X2-Y₂SiO₅ by DFT-HSE06 → computed band gap Eg 6.5 eV [measured: optical gap 6.69 eV (8 K)]
Aurivillius-phase CaBi₂Ta₂O₉ (Cmc2₁, no. 36) by DFT-HSE06 → computed band gap Eg 4.3 eV
TcCoGe₄ (I4/mcm, no. 140) by DFT-r2SCAN → crystallographic density Dx 8.35 g/cm3, E_hull (compound itself excluded from the hull) 238 meV/atom, E_coh 4.31 eV atom⁻¹, D(EF) 0.56 per eV per atom
NaY2Te3 (Immm) by r2SCAN+rVV10 → elastic shear modulus 29 GPa, Young's modulus 73 GPa
LuGaO3 (P63cm), temperature: 300, mass of: Lu, mass: 27.0 by Boltzmann equation in r2SCAN, with Lu's mass set to 27 → orientation-averaged phonon thermal conductivity at 300 K from the Boltzmann transport equation using r²SCAN and a modified mass for one element 15.61 W/m·K, lattice thermal conductivity along the most conductive direction at 300 K (BTE, r2SCAN, atomic mass of one element changed) 16.31 W/m·K, lattice thermal conductivity along the least conductive direction at 300 K (BTE, r2SCAN, one element's atomic mass modified) 15.26 W/m·K, κL,max/κL,min at 300 K (r²SCAN, BTE, mass of one element modified) 1.07, mean phonon thermal conductivity of the isotopically pure crystal at 300 K from the Boltzmann transport equation in r2SCAN, with the mass of one element altered 15.94 W/m·K, average phonon linewidth-to-frequency ratio at 300 K from the r2SCAN Boltzmann transport equation with the mass of one element modified 1.57 %
Ca₃Bi₄ (Cmcm, no. 63) by r2SCAN+rVV10 → elastic shear modulus 15 GPa, Young's modulus 40 GPa
Li3SbO4 (P2/c), (010) surface by DFT-r2SCAN → specific surface energy 1.0 J m-2
β-Ca₃N₂ by DFT-r2SCAN → crystallographic density Dx 2.72 g/cm3, E_hull (compound itself excluded from the hull) 17 meV/atom, E_coh 4.10 eV atom⁻¹ [measured: Ca3N2 (cubic, Ia-3): density 2.63 g/cm³ (X-ray)]
ordered BeSnAs₁.₅P₀.₅ (C2, no. 5) by the Bethe-Salpeter equation for an X-ray absorption spectrum (on r2SCAN's bands) → X-ray absorption cross section at the first maximum of the phosphorus K edge from the Bethe–Salpeter equation 0.33 Mb
ZnBeO₂ (I4̄2d, no. 122) by r2SCANh (remark: without LO-TO splitting) → highest phonon wavenumber at q = 0 (without LO–TO splitting) 729 1/cm
rhombohedral AgSbTe₂ by r2SCAN+rVV10 → crystallographic density Dx 7.24 g/cm3, E_hull (compound itself excluded from the hull) 11 meV/atom, E_coh 2.84 eV atom⁻¹, D(EF) 0.25 per eV per atom [measured: AgSbTe2 (Fm-3m): density 7.12 g/cm³ (X-ray density)]
Hf3GeC (Cmcm), (021) surface by DFT-r2SCAN → specific surface energy 2.3 J m-2
Fe₁₃Ge₂ (P1̄, no. 2) by DFT-r2SCAN → max. atomic moment 2.81 Bohr magnetons, μ0M 2.17 T, absolute value of the spin polarization at EF 32 %, E(lowest non-FM order) − E(FM) 77 meV per magnetic atom
Zr₆AgIn (Fm3̄m, no. 225) by DFT-r2SCAN → bulk modulus 101 GPa
SrCdGa4O8 (Imm2), (011) surface by DFT-r2SCAN → specific surface energy 1.1 J m-2
MgHfO₃ (R3̄, no. 148) by BSE on r2SCAN → O K-edge XLD 1.40 Mb, BSE depth of the lowest-energy O K-edge XAS peak below the CBM 1.8 eV
YAu₂Si₂ (I4/mmm, no. 139) by DFT-r2SCAN → crystallographic density Dx 9.74 g/cm3, E_hull (compound itself excluded from the hull) 7 meV/atom, E_coh 4.66 eV atom⁻¹, D(EF) 0.23 per eV per atom
Cs₂Te (Pnma, no. 62) by perturbation theory (r2SCAN) → high-frequency dielectric constant ε∞ used in the AMSET calculation 3.8
Th₆NiC₄ (Cmcm, no. 63) by DFT-r2SCAN → formation energy -0.4 eV atom⁻¹
SmPdIn (P6̄2m, no. 189) by r2SCAN, with independent particles → optical constant k of the film at 248 nm 2.27, film n at 248 nm 1.48
CoPtF₆ (R3̄, no. 148) by DFT-r2SCAN (remark: without scattering by spins) → lattice thermal conductivity along the a axis at 300 K from the Boltzmann transport equation with r2SCAN 8.80 W/m·K, lattice contribution to the thermal conductivity along b at 300 K (Boltzmann transport, r2SCAN meta-GGA) 8.80 W/m·K, c-axis κ_lat at 300 K from first-principles Boltzmann transport (r²SCAN) 12.87 W/m·K, lattice contribution to the thermal conductivity at 300 K (directional average, single isotope per element, r2SCAN + BTE) 10.17 W/m·K, lattice thermal conductivity along the most conductive direction at 300 K (BTE, r2SCAN) 12.87 W/m·K
Sc2TaOs3 (Cmmm) by DFT-r2SCAN → elastic shear modulus 114 GPa, Young's modulus 291 GPa
RhIr₂Te₆ (C2/m, no. 12) by DFT-r2SCAN → bandwidth of hyperbolic dispersion 0.05 eV, CIELAB chroma 3, lightness L* 76, CIELAB a* 0.00, b* (yellowness/blueness) -3, minimum principal-axis plasma energy ħω_p,min 1.32 eV
CaBr₄ (P1̄, no. 2), (111) surface by DFT-r2SCAN → specific surface energy 0.1 J m-2